DFT results

When the magnesium cadmium telluride MgCdTe2 (space group P-4m2) ((001) plane strained biaxially by +2.4%, remaining dimensions unchanged) is calculated with PBEsol+D3, the energy relative to the unstrained cell is 10.33 meV/atom and the mean in-plane stress, positive in tension is 1.982 GPa.
When 2H-SiC (space group P63mc) (+2.4% biaxial strain in the (11-20) plane) is calculated with GFN1-xTB (tight binding), the volume is 11.7 Å³/atom. Experiment gives unstrained SiC (P63mc) a volume of 10.34 Å³/atom (diffraction).
We ran MACE-MPA-0 (machine-learned potential) on the Pd-In-Ti compound Pd2InTi (space group P4/mmm) and found that its formation energy is -0.56 eV/atom.
When the hafnium platinum sulfide HfPtS4 (space group P-3m1) (ε_biax = +2% in the (0001) plane) is calculated with HSE06+D3, the computed smallest direct gap is 2.098 eV, the energy relative to the unstrained cell is 10.11 meV/atom and the mean in-plane stress, positive in tension is 3.936 GPa.
When the calcium rhodium gold nitride Ca2RhAuN (space group P4/mmm) is calculated with SG4, the lowest optical phonon at the zone centre (negative if imaginary) is 34.11 cm⁻¹.
We ran HSE06 on Cd2SnSiBi4 (space group I-42m) and found that its density of states within about 0.2 eV of the Fermi level is 0.142 states/eV per atom.
We ran PET-OMAD-S (machine-learned potential) on Cu2BeGeSe4 (space group I-42m) and found that its formation energy is -0.36 eV/atom.
When Cu3VS3Se (space group R3m) (-0.75% uniaxial strain along [11-20]) is calculated with GGA-PBEsol, the static dielectric constant is 8.3.
When the sodium calcium aluminum sulfide NaCa2AlS4 (space group I-42m) is calculated with HSE06 (remark: doubtful: it relaxed to a cell whose proportions differ from the given one's by over 8%), the computed smallest direct gap is 4.527 eV, the hole mass (harmonic mean over directions) is 2.692 m_e, the shear modulus (Hill average) is 7.61 GPa, the Young's modulus (Hill average) is 20.93 GPa, the elastic constant C11 is 68.66 GPa and the elastic constant C12 is 29.94 GPa.
We ran LDA on Nb4C3N (space group Cmmm) and found that its formation energy is -0.85 eV/atom.
We ran r²SCAN+D3(BJ) on Mg4Rb2KCsSb4 (space group I4mm) and found that its formation energy is -0.74 eV/atom.
We ran r²SCAN+rVV10 on Ga7P2N4Sb (space group R3m) and found that its formation energy is -0.25 eV/atom.